1. monoclinic Hf2Ta6C6N3 (space group C2/m): r2SCAN meta-GGA net magnetization 0.00 μB/atom
2. LaYCoAlO6 (space group P21), (010) surface, no spin: r2SCAN meta-GGA (remark: may be polar) surface energy 1.69 J/m²
3. tetragonal Fe2TcIn (space group P4/nmm): r2SCAN meta-GGA formation enthalpy 0.10 eV per atom
4. tetragonal NaCu2Ta4O12 (space group P-4m2): r2SCAN meta-GGA rigidity modulus 97 GPa, E-modulus 250 GPa
5. α-tungsten monoboride (space group I4_1/amd): revTPSS volume per atom 10.2 A^3/atom; vs expt.: volume 10.27 Å³/atom (diffraction)
6. La7Cu8RhO16 (space group P-1): r2SCANh volume per atom 17.1 A^3/atom
7. triclinic Sr5Sc12TeSe24 (space group P-1): HSEsol formation enthalpy -1.92 eV per atom
8. rhombohedral Ba3BeO4 (space group R-3c), (0001) surface plane: r2SCAN meta-GGA valence band maximum below the vacuum level 3.30 eV
9. monoclinic BiTa8Nb7O40 (space group Cm), (010) surface plane: r2SCAN meta-GGA surface energy 1.15 J/m²
10. Sr4CaO5 (space group P63/mmc): HSE06 hybrid DFT computed minimum direct band gap 4.78 eV
11. tetragonal KSrAuTe (space group P4/mmm), face: (0 0 1): r2SCAN+rVV10, with faces that a learned potential relaxed and DFT didn't E_f (5 nm NP, from slabs relaxed by MLIP, not DFT) -0.950 eV per atom
12. orthorhombic Lu2O2Te (space group Pnma): the study of doping limits (r2SCAN, against HSE06's band edges) p-type doping limit above the VBM -0.77 eV, n-type doping limit below the conduction band minimum -0.39 eV
13. monoclinic Li4Sn (space group C2/m): r2SCAN+rVV10 net magnetization 0.00 μB/atom
14. trigonal K3Ba2La3Pt4Zn4C12 (space group P3m1): r2SCAN+rVV10 computed Eg 0.00 eV
15. orthorhombic CaPbGeO4 (space group Pnma): DFT (PBEsol) volume per atom 15.8 A^3/atom
16. Ru5ZnAl7 (space group P-1): r2SCAN meta-GGA compression modulus 188 GPa
17. orthorhombic YWN3 (space group Pnma): HSE06 hybrid DFT volume per atom 14.8 A^3/atom
18. triclinic Ag12Hg5PdGe6S24 (space group P1): r2SCANh ρ 5.48 g/cm³
19. hexagonal tungsten disilicide: HSE06 hybrid DFT formation enthalpy -0.30 eV per atom; vs expt.: WSi2 (tetragonal, I4/mmm): formation enthalpy -22.4 kcal/mol, or -0.324 eV/atom
20. Ti3Cu2Hg2Zn2 (space group I4/mmm): r2SCAN meta-GGA ρ 9.12 g/cm³, signed distance to the hull of all other phases (positive above) 104 meV per atom, cohesion energy 2.93 eV per atom, DOS at the Fermi level 0.44 per eV per atom
21. monoclinic Ag2Al2TeSe3 (space group C2): HSE06 hybrid DFT computed Eg 2.20 eV
22. orthorhombic ScAl3O6 (space group Pna2_1), (010) surface plane: r2SCAN meta-GGA surface energy 1.78 J/m²
23. Ni2Ga2Si (space group P3m1), (11-20) surface, no spin: r2SCAN meta-GGA surface energy 1.16 J/m²
24. orthorhombic CsRh4GeSiAs (space group Pmmm): r2SCAN meta-GGA volume per atom 20.7 A^3/atom
25. orthorhombic Hf2ZrO6 (space group Pca2_1), (110) surface plane: r2SCAN meta-GGA surface energy 1.56 J/m²
26. cubic BaHgTe2 (space group Pa-3), (201) surface plane: r2SCAN+rVV10 surface energy 0.42 J/m²
27. trigonal Pt5Ge (space group P-3m1), (02-21) surface plane: r2SCAN+rVV10 work function Φ 5.49 eV
28. monoclinic Li2H4TeO6 (space group C2/c): r2SCAN+rVV10 compression modulus 56 GPa
29. monoclinic Li8Th3ZrTe12 (space group P2), (10-1) surface plane: r2SCAN meta-GGA surface energy 0.34 J/m²
30. TlNbO4 (space group P2/c), neutral O vacancy, O-rich: r2SCAN meta-GGA formation enthalpy 2.33 eV
31. Mg8Se2S5Cl2 (space group Immm): HSE06 hybrid DFT computed minimum direct band gap 3.65 eV, computed band gap with SOC 3.52 eV
32. cubic LiTaIrGa (space group F-43m): HSE06 hybrid DFT computed minimum direct band gap 2.10 eV, computed band gap with SOC 1.39 eV